Computed values

trigonal Al4Se3S (space group #156); PBE+D3; m_e*: 0.67 m₀
tetragonal Ag3ScF2Cl4 (space group #139); PBE0; calculated minimum direct energy gap: 5.074 eV
ZnSnO2 (space group P4mm); SevenNet-l3i5+D3(BJ) (machine-learned potential); atomic volume: 16.4 Å³/atom
Sc3InN4 (space group Pm-3m); LDA; ΔH_f: -1.66 eV per atom
hexagonal Ga2TeSe (space group #187), -1.2% biaxial strain in the (0001) plane; HSE; calculated bandgap: 1.11 eV; vs experimental value: GaTe0.5Se0.5 (alloy, monoclinic, C2/m): band gap = 1.8 eV (nanostructure, photoluminescence)
Cs2AuAlI6 (space group P4/mmm); GGA-PBE; ΔH_f: -0.95 eV per atom
double perovskite Ba2MnMoO6 (space group #225); r2SCAN+rVV10; highest spin magnetic moment among all atomic sites: 4.439 μB; vs experimental value: ordered moment = 3.87 μB (for Mn, 1.5 K, neutron powder diffraction)
HAlO2, free-standing 2D crystal, +2.4% uniaxial strain in its plane, at right angles to a shortest lattice vector; r2SCAN+D4; CBM depth below vacuum: 0.98 eV
rock-salt aluminum nitride, -4.5% biaxial strain in the (110) plane, other dimensions held; GGA-PBE; calculated minimum direct energy gap: 6.280 eV; vs experimental value: AlN (F-43m): smallest direct gap = 5.93 eV (film, spectroscopic ellipsometry)
VCo2NiSi2 (space group P21/m), -0.5% uniaxial strain along [001]; revPBE; N(E) within ~0.4 eV of E_F: 0.867 states/eV per atom
trigonal hafnium ditelluride (space group #164); vdW-DF; atomic volume: 33.8 Å³/atom
tetragonal Rb2ScAgCl6 (space group #123), on the lattice of Cs2ScAgCl6; GGA-PBEsol; calculated minimum direct energy gap: 2.258 eV
monoclinic Cd2Ti2P3Cl3 (space group #12), at 3 GPa; PBE+D3(BJ); longest P–neighbour distance in the first coordination sphere: 2.643 Å; volumetric change: -6.586 %
rock-salt zinc(II) oxide, +1.6% biaxial strain in the (001) plane; HSE06@PBE; calculated bandgap: 2.55 eV; vs experimental value: unstrained ZnO (hexagonal): band gap = 3.2 eV (300 K, direct)
tetragonal PbRu2SnO6 (space group #123); MACE-MPA-0 (machine-learned potential); atomic volume: 12.8 Å³/atom
orthorhombic disilicon dinitride oxide (space group #36), +3% biaxial strain in the (100) plane; GGA-PBEsol (remark: without LO-TO splitting); highest-frequency Γ mode without LO–TO splitting: 1072 cm^-1